calcium tantalum niobium oxide CaTaNb2O6 in Amm2
functional: LDA
volume: 12.1 Å³/atom

AlP in P-6m2
functional: r²SCAN+rVV10
remark: doubtful: it relaxed to a cell whose proportions differ from the given one's by over 8%
volume: 22.1 Å³/atom

Al2PSb in R3m
functional: PW91
volume: 25.3 Å³/atom

Ga3P2As in I-4m2
functional: revPBE
volume: 22.6 Å³/atom

magnesium cobalt phosphide MgCo6P4 in P-6m2, +1% uniaxial strain along [0001]
functional: PET-OMAD-S (machine-learned potential)
volume: 11.1 Å³/atom
observed: unstrained MgCo6P4 (P-6m2): volume 11.62 Å³/atom (diffraction)

La2NiSiS6 in P4/mmm, at 5 GPa
functional: r2SCAN
volume: 18.3 Å³/atom

ZnCdSSe in Pm, +2% uniaxial strain along [010]
functional: PET-OMAD-S+D3(BJ) (machine-learned potential)
volume: 22.9 Å³/atom

Cd2AsBr in P3m1
functional: PET-OMat-S+D3(BJ) (machine-learned potential)
volume: 31.1 Å³/atom

tungsten ruthenium nitride WRuN in I-4m2
functional: r2SCAN
volume: 11.8 Å³/atom

terbium cobalt germanide Tb2CoGe3 in P6/mmm
functional: PBE
volume: 19.9 Å³/atom

Al8Te4Se3S in P3m1, -2.4% biaxial strain in the (0001) plane
functional: r²SCAN+D3(BJ)
volume: 26.5 Å³/atom

TaNbN2 in P-6m2, -1% biaxial strain in the (0001) plane
functional: PET-OMAD-S (machine-learned potential)
volume: 10.3 Å³/atom

rock salt InN, +1.5% biaxial strain in the (001) plane
functional: LAK
volume: 13.3 Å³/atom
observed: unstrained InN (P63mc): volume 15.39 Å³/atom (diffraction)

B2NAs in P-4m2
functional: MACE-MPA-0 (machine-learned potential)
remark: doubtful: it relaxed to a cell whose proportions differ from the given one's by over 8%
volume: 9.7 Å³/atom

Li2RhIn in F-43m
functional: PBEsol
volume: 15.1 Å³/atom

cubic Pt3Al, +1.6% biaxial strain in the (001) plane
functional: PBEsol
volume: 14.8 Å³/atom

scandium indium oxide ScInO3 in R-3, -0.5% biaxial strain in the (0001) plane
functional: PBEsol
volume: 13.0 Å³/atom

Sn3Si3C4Ge2 in Cm, +1% biaxial strain in the (001) plane
functional: PET-OMAD-S (machine-learned potential)
volume: 16.3 Å³/atom

Ga4Sb3P in P-43m
functional: PBEsol
volume: 26.2 Å³/atom

Zn2SSe in R3m
functional: AM05
volume: 20.9 Å³/atom

TiWO5 in Pmn21, -1% biaxial strain in the (010) plane
functional: PBEsol
volume: 12.8 Å³/atom

indium vanadium nitride In3V3N8 in P-6, -0.8% biaxial strain in the (0001) plane
functional: PET-OMat-S+D3(BJ) (machine-learned potential)
volume: 14.6 Å³/atom

InAl4AsSb4 in R3m
functional: AM05
volume: 29.4 Å³/atom

Ag-Au compound Ag3Au5 in I4/mmm
functional: PBE
volume: 17.8 Å³/atom